First-principles data

Task: estimate the MACE-MPA-0 (machine-learned potential) result for NaNbSe2 (P63/mmc) (+2.4% biaxial strain in the (0001) plane).
Answer: atomic volume 21.6 Å3/atom
Experiment gives unstrained NaNbSe2 (P63/mmc) a volume of 20.10 Å³/atom (diffraction).

Task: estimate the GGA-PBEsol result for CaCuF4 (I4/mcm).
Answer: magnetization M 0.17 Bohr magnetons per atom

Q: What does EAM (force field) give for PtPdNi2 (C2/m) (remark: without LO-TO splitting)?
A: The highest optical phonon frequency at Γ is 264 1/cm.

Q: What does r2SCAN+rVV10 give for TiTaS4 (P-3m1)?
A: The near-Fermi-level density of states (DOS, window half-width ≈ 0.2 eV) is 0.351 states/eV per atom.

Task: estimate the GGA-PBE result for ordered In0.25Ga0.25Al0.5N (Pm) (-1% biaxial strain in the (001) plane).
Answer: maximum first-shell bond length around indium 2.163 angstrom and εzz (z normal to the (001) plane) 0.671 %

Q: What does PW91 give for ordered CdTe0.5Se0.5 (P-4m2) (-1.5% biaxial strain in the (001) plane)?
A: The E(ε) − E(0) is 1.932 meV/atom and the average in-plane stress (tensile positive) is -0.626 GPa.

Task: estimate the GGA-PBEsol result for ZnSO4 (F-43m) (at 3 GPa).
Answer: frequency of the lowest Γ-point optical mode (negative values denote imaginary frequencies) -150.6 1/cm

Task: estimate the PBE+U result for Ba3V2O5F2 (I4/mmm).
Answer: atomic volume 15.4 Å3/atom

Task: estimate the PET-OMAD-S (machine-learned potential) result for Mo6SbSe8 (R-3).
Answer: heat of formation -0.47 eV atom⁻¹

Task: estimate the PET-MAD-S 1.6 (machine-learned potential) result for Cs3Bi2Br9 perovskite (+3% uniaxial strain along [1-100]).
Answer: E(ε) − E(0) 1.416 meV/atom and σ (uniaxial, tension positive) 0.389 GPa

Task: estimate the GGA-PBEsol result for NiRu (P4/mmm) (on the lattice of NiFe).
Answer: elastic Debye temperature θD 588.5 K

Q: What does DFT-LDA give for ordered SnS0.75Se1.25 (P3m1) (remark: without LO-TO splitting)?
A: The highest optical phonon frequency at Γ is 294 1/cm.

Task: estimate the GFN1-xTB (tight binding) result for ordered Hf0.25Ti0.75O2 (Immm) (+2.4% biaxial strain in the (001) plane).
Answer: calculated energy band gap 1.47 eV

Q: What does SevenNet-l3i5 (machine-learned potential) give for Sb2SiO5 (Cmc21)?
A: The heat of formation is -1.82 eV atom⁻¹.

Q: What does r2SCAN+rVV10 give for Al3TaO7 (C2221) (remark: doubtful: it includes the strain energy of another functional's geometry)?
A: The heat of formation is -2.92 eV atom⁻¹.

Q: What does GGA-PBE give for ordered Nb0.5Ta0.5 (Cmmm) (on the lattice of NbMo)?
A: The average distance from each atom to its closest neighbor is 2.778 angstrom and the Ta-site bond length averaged over the 8 nearest neighbours is 2.792 angstrom.

Q: What does GGA-PBEsol give for FeCo3 (P4/mmm)?
A: The heat of formation is 0.04 eV atom⁻¹.

Task: estimate the r²SCAN result for InGaP2 (P3m1).
Answer: atomic volume 22.9 Å3/atom

Task: estimate the SevenNet-0 (machine-learned potential) result for hcp Cu (P63/mmc) (+1.6% biaxial strain in the (0001) plane) (remark: without LO-TO splitting).
Answer: highest optical phonon frequency at Γ 241 1/cm

Task: estimate the r2SCAN+rVV10 result for PbCdS2 (Cm).
Answer: atomic volume 23.7 Å3/atom

Task: estimate the r²SCAN result for fluorite-type CoSi2 (Fm-3m).
Answer: near-Fermi-level density of states (DOS, window half-width ≈ 0.2 eV) 0.325 states/eV per atom and average vF 7.836 10⁵ m/s

Q: What does GGA-PBEsol give for CsICl2 (R-3m) (+4.5% shear strain between [0001] and [1-100]) (remark: without LO-TO splitting)?
A: The highest optical phonon frequency at Γ is 264 1/cm.

Task: estimate the MEAM (force field) result for Mn3FeCo12 (P4/mmm).
Answer: frequency of the lowest Γ-point optical mode (negative values denote imaginary frequencies) 74.89 1/cm

Task: estimate the r²SCAN result for spinel ZnNi2O4 (spins ferromagnetic).
Answer: near-Fermi-level density of states (DOS, window half-width ≈ 0.4 eV) 0.449 states/eV per atom, spin polarization P close to the Fermi level 99.92 % and largest on-site spin moment 0.980 μ_B

Task: estimate the GGA-PBEsol result for Si2GeSn (R3m) (remark: without LO-TO splitting).
Answer: highest optical phonon frequency at Γ 383 1/cm

Task: estimate the r²SCAN result for ordered Ge0.75Si0.25 (R-3m) (+0.5% biaxial strain in the (0001) plane).
Answer: atomic volume 22.3 Å3/atom

Task: estimate the MACE-MPA-0 (machine-learned potential) result for GaAl5N3P3 (P3m1) (remark: without LO-TO splitting).
Answer: highest optical phonon frequency at Γ 714 1/cm

Q: What does GGA-PBE give for ordered Ga0.4In0.6P0.6As0.4 (Imm2)?
A: The mass density is 4.779 g/cm3, the average distance from each atom to its closest neighbor is 2.484 angstrom, the a-axis length is 4.136 angstrom, the unit cell dimension b is 20.86 angstrom, the c lattice constant is 5.854 angstrom and the In-site bond length averaged over the 4 nearest neighbours is 2.605 angstrom.

Q: What does SCAN give for Ti3Co3Ge2Si (P-62m) (+1% biaxial strain in the (0001) plane)?
A: The magnetization M is 0.40 Bohr magnetons per atom.

Q: What does revPBE give for CuInSn (P3m1)?
A: The near-Fermi-level density of states (DOS, window half-width ≈ 0.2 eV) is 0.343 states/eV per atom and the average vF is 10.61 10⁵ m/s.

Q: What does WC give for AlCu (Pm-3m) (started as CsCl type)?
A: The heat of formation is -0.18 eV atom⁻¹.
Experimentally, AlCu (η2, C2/m) has a formation enthalpy of -39.9 kJ/mol.

Task: estimate the PBE0@PBE result for GeSi4 (Cm) (+1% biaxial strain in the (100) plane).
Answer: calculated energy band gap 1.61 eV
When Si0.8Ge0.2 (alloy, amorphous) is measured, the optical gap is 1.62 eV (film, hydrogenated (a-Si1-xGex:H), glow discharge).